First-principles data

r2SCAN predicts that Li3BiZn2O6 in #12 has a volume of 10.1 Å³ per atom.
r²SCAN+DMFT at 600 K with a fixed double counting gives CaLuMn4Si4 in P4/mmm (double counting: fixed, kelvin: 600) a magnetic ions' share of the states at the poorer edge of the gap by DMFT, taken as 0 if there is no gap or a wide band sets it of 0.00 %.
HSE06 predicts that RbH3P2O6 in #2 has a theoretical band gap of 7.49 eV.
r2SCAN predicts that NaCaP in F-43m has a volume of 25.7 Å³ per atom.
derived from DFT (r²SCAN) gives Li2SnSe3 in #9 a band gap of the r2SCAN run from which G0W0 starts of 1.67 eV.
r²SCANh predicts that AgSbTe in #12 has a density of 6.64 g/cm³ and an energy above competing phases of 41 meV/atom.
HSE06 gives TlAgTe in Pnma a net magnetic moment of 0.00 μB per atom.
r2SCAN predicts that Sr4FeIrO8 in #65 has a formation energy of -2.37 eV per atom.
PBEsol+DMFT at 600 K, paramagnetic gives grattarolaite (Fe3O3(PO4)) a largest instantaneous local moment along one axis by DMFT of 4.74 μB, a paramagnet's largest lasting local moment along one axis by DMFT of 4.71 μB and a gap of the paramagnet by DMFT of 4.6 eV.
r²SCAN+U, Reuss's bound at 300 K gives YMoO3 in Pnma a Reuss bulk modulus at 300 K by r2SCAN+U of 174.6 GPa.
r²SCAN+rVV10 gives the (111) surface of Se2I2 in Aea2 a surface energy of 0.17 J/m².
HSE06 predicts that chalcopyrite silver aluminum telluride has a theoretical band gap of 2.09 eV. When AgAlTe2 (I-42d) is measured, the band gap is 2.2 eV (chalcopyrite).
r2SCAN gives Ga2Se5 (20-1) in #5 an ionization potential of 5.51 eV.
r²SCAN+rVV10 predicts that InPO4·H2O in #2 has a volume of 10.1 Å³ per atom. In experiments on it, the volume is 10.28 Å³/atom (diffraction).
r²SCAN+rVV10 predicts that the (11-22) surface of NaAgCdS2 in P3m1 has a surface energy of 0.59 J/m².
a test of r²SCAN+rVV10's magnetic order (no splitting calculated) predicts that CuC2N2H10Cl4 in #14 (remark: not an altermagnet) has a mean altermagnetic splitting in HSE06 of 0.000 eV.